DFT results

tetragonal CuInTe2 (copper indium telluride) (space group #122) | PBE+D3(BJ) (remark: doubtful: the gap is so narrow that the bands may be crossed or inverted) | calculated smallest direct gap 0.087 eV; vs measured: band gap = 0.95 eV (chalcopyrite, 298 K)
orthorhombic YNbO4 (yttrium niobate) (space group #31) | r2SCAN0 | calculated smallest direct gap 5.180 eV; vs measured: YNbO4 (C2/c): band gap = 4.4 eV (transmittance)
ordered Sn0.5Ge0.5S0.5Se0.5, nanosheet, ε = +2% along the shortest lattice translation, zero transverse strain | DFT (PBE) | calculated smallest direct gap 1.124 eV
low cristobalite (silica) | PBE+D3 | calculated smallest direct gap 5.670 eV; vs measured: SiO2 (P42/mnm): optical gap = 8.75 eV (single crystal, 290 K, optical absorption threshold)
Y2SiGeO7 (space group Cm) | HSE06@PBE | calculated smallest direct gap 6.341 eV
orthorhombic BeBrCl (space group #55), -3% strain along the [001] axis, no transverse cell relaxation | HSE06@PBE | calculated smallest direct gap 7.082 eV
tetragonal ordered Ba0.5Sr0.5Hf0.5Ti0.5O3 (space group #129), -2.25% biaxial strain parallel to (001) | hybrid DFT (HSE06) | calculated smallest direct gap 3.355 eV
Li2Co3NbO8 (space group R-3m) | DFT (LDA) | calculated smallest direct gap 0.634 eV
rhombohedral ordered ZnSn0.5Ge0.5O3 (space group #146), +0.75% biaxial strain parallel to (0001) | HSE06@PBE | calculated smallest direct gap 2.843 eV
diamond cubic silicon | RPBE | calculated smallest direct gap 2.557 eV; vs measured: smallest direct gap = 3.4 eV (300 K)
monoclinic H2O2Pb (space group #8) | HSE06@PBE | calculated smallest direct gap 3.592 eV
trigonal AlBGa2P4 (space group #156) | HSE06@PBE | calculated smallest direct gap 1.475 eV
tetragonal ordered Sn0.5Ge0.5N (space group #122) | DFT (PBE) (remark: doubtful: the gap is so narrow that the bands may be crossed or inverted) | calculated smallest direct gap 0.628 eV
tetragonal As2OSr4 (space group #139), uniaxial [110] strain of -1.5% | DFT (PBEsol) | calculated smallest direct gap 1.113 eV
trigonal ordered In0.5Ga0.5N (space group #156), +2.4% biaxial (0001) strain at constant perpendicular cell length | DFT (PBEsol) (remark: doubtful: the gap is so narrow that the bands may be crossed or inverted) | calculated smallest direct gap 0.136 eV; vs measured: In0.5Ga0.5N (alloy, wurtzite, P63mc): band gap = 1.75 eV (film, 295 K, optical absorption)
rhombohedral ordered Sc0.5Ga0.5N (space group #166), at the lattice parameters of ScInN2 | revPBE | calculated smallest direct gap 1.455 eV
orthorhombic ordered CuGa0.5Al0.5O2 (space group #58), -3% biaxial strain parallel to (001) | TASK | calculated smallest direct gap 2.545 eV
hexagonal AlO4RbSi (space group #173) | HSE06@PBE | calculated smallest direct gap 6.282 eV
MgTiO3 (space group R-3), on the lattice of MgSnO3 | DFT (LDA) | calculated smallest direct gap 3.470 eV; vs measured: unstrained MgTiO3 (R-3): band gap = 3.7 eV (298 K)
InSc3N4 (space group Pmm2), +3% biaxial strain in the (001) plane | DFT (r2SCAN) | calculated smallest direct gap 1.762 eV
HfZr3O8 (space group R-3m) | DFT (r2SCAN) | calculated smallest direct gap 4.216 eV
SnGeSi14 (space group P-42m) | DFT (PBEsol) | calculated smallest direct gap 0.202 eV
tetragonal ordered CdS0.5Se0.5 (space group #115) | DFT (PBE) | calculated smallest direct gap 0.703 eV
rhombohedral ordered GaTe0.5Se0.5 (space group #160), at a pressure of 1 GPa | HSE06@PBE | calculated smallest direct gap 0.728 eV; vs measured: GaTe0.5Se0.5 (alloy, monoclinic, C2/m): band gap = 1.8 eV (nanostructure, photoluminescence)